Simulation summary

| Crystal | Space group | System | measured | Theory | Remark | Result |
|---|---|---|---|---|---|---|
| PdGeS3 | C2/m | Bi-on-Ge substitution, 1 out of 6 | - | r²SCAN | - | net spin magnetic moment per cell 1 μ_B; highest spin moment of any atom 0.256 μ_B |
| SnO2 | P42/nmc | - | SnO2 (P42/mnm): volume = 11.91 Å³/atom (diffraction) | r²SCAN | - | mean atomic volume 11 Å³/atom |
| Bi2O2Te | I4/mmm | Mg substituting for Bi, 25% Mg | - | HSE | - | computed widest band gap in the vicinity of the Fermi level 0.409 eV; computed highest occupied to lowest unoccupied eigenvalue gap 0.000 eV |
| GeTe | - | neutral Ge antisite on the Te site in a sheet, 36 atoms per supercell | - | sX-LDA | doubtful: this k-mesh is coarse for a metal | work function 4.9 eV |
| (001)-oriented AuSn3Sb surface | P21/c | 17.8 Å thick layer | - | HSE | doubtful | D(E) averaged from about 0.2 eV below to about 0.2 eV above EF 0.372 states/eV per atom |
| MgAu4Zn2Al | R-3m | - | - | r²SCAN | - | E_form -0.4 eV atom⁻¹ |
| BeAg2SnS4 | I-4 | (100) surface, 8.4 Å film | - | HISS | - | computed VBM–CBM gap 2.8 eV |
| Rh4Zn2SnSi | P4/mmm | Bi-on-Sn substitution, 1 out of 4 | - | GGA-PBEsol | - | ΔE_sub 1.7 eV |
| Zr6PdTe2 | P31m | neutral Zr vacancy (11-fold site), 27-atom cell | - | HSE | - | D(E) averaged from about 0.4 eV below to about 0.4 eV above EF 0.540 states/eV per atom |
| InBi | - | (010) film, about 8 Å thick (on the ordered crystal's own axes), with Tl for the outermost In | - | HSE | doubtful | D(E) averaged from about 0.2 eV below to about 0.2 eV above EF 0.489 states/eV per atom |
| CrPS3Te | - | isolated sheet | - | r²SCAN | - | conduction band minimum below the vacuum level 5.2 eV |
| (110)-oriented MnFe2Ni2 surface | P4/mmm | 3.5 Å thick layer | - | MACE-MPA-0 (machine-learned potential) | - | specific surface energy 2.1 J/m2 |
| (11-20)-oriented Rb2NaIrCl6 surface | P-3m1 | 10.5 Å thick layer | - | HSE | - | computed VBM–CBM gap 3.3 eV |
| Rh21Ni2Pt | Immm | - | - | PET-OMat-S (machine-learned potential) | - | E_form 0.0 eV atom⁻¹ |
| Sc2Hf3N4 | P-3m1 | - | - | HSE12s | - | computed VBM–CBM gap 0.0 eV |
| MgCu2O4 | Imma | neutral Mg vacancy, 28-atom cell, chemical potentials of the pure elements | - | GGA-PBEsol | doubtful | E_form 7.7 eV |
| (100)-oriented MnFe7 surface | Cmmm | 6.9 Å thick layer | - | HSE | doubtful | work function 3.5 eV |
| (001)-oriented Na3Ca2BiO6 surface | Fddd | 10.0 Å thick layer | - | GGA-PBEsol | - | conduction band minimum below the vacuum level 2.6 eV |
| HfPt4Se10 | P-3m1 | neutral Pt vacancy (site 1 of 2), 45-atom cell, chemical potentials of the pure elements | - | PET-MAD-S 1.6 (machine-learned potential) | doubtful: it includes the strain energy of another functional's geometry | E_form 3.7 eV |
| CaPtGeSi2 | I4mm | Pb substituting for Ge, 1 in 9 | - | HISS | - | D(E) averaged from about 0.4 eV below to about 0.4 eV above EF 0.227 states/eV per atom |
| WTe2 | P-6m2 | isolated sheet, 2-layer | - | vdW-DF-cx | - | ionization energy 4.7 eV |
| BaPdSn3 | I4mm | neutral interstitial Pd, 25-atom cell, chemical potentials of the pure elements | - | rev-vdW-DF2 | doubtful: it includes the strain energy of another functional's geometry | E_form 0.4 eV |
| Au3SnBi3 | R-3 | - | - | r²SCAN | - | E_form 0.1 eV atom⁻¹ |
| TaPt2Se4STe | Cm | - | - | r²SCAN+D3(BJ) | - | E_form -0.5 eV atom⁻¹ |